## Ta2HfSnS4 (P-6m2)
PET-MAD-S 1.6 (machine-learned potential) results
remark: without LO-TO splitting
highest phonon wavenumber at q = 0 (without LO–TO splitting): 409 cm⁻¹

## CsAuSe (Cmcm), under biaxial strain of +2.25% in the (001) plane
MACE-MPA-0 (machine-learned potential) results
volume: 40.5 Å³/atom
experiment: unstrained CsAuSe (Cmcm): volume = 35.34 Å³/atom (diffraction)

## In7P6As (R3m)
PET-OMat-S (machine-learned potential) results
formation enthalpy: -0.23 eV per atom

## CaRu2HfO6 (R32)
SCAN results
net magnetization: 0.00 μB per atom

## Si2AsP, sheet, under an in-plane biaxial strain of +4%
PBE results
energy relative to the unstrained structure: 28.87 meV/atom
mean in-plane stress (σ_xx + σ_yy)/2 (negative in compression): 3.454 N/m

## B1 CdSe
LDA results
remark: doubtful
density of states within about 0.2 eV of the Fermi energy: 0.229 states/eV per atom

## Al2O3 (R3m)
MACE-MPA-0 (machine-learned potential) results
E − E(Pna21): 77.46 meV/atom

## C15 CaPd2, at 12 GPa
r²SCAN results
lowest zone-center optical phonon frequency (negative if imaginary): 66.45 cm⁻¹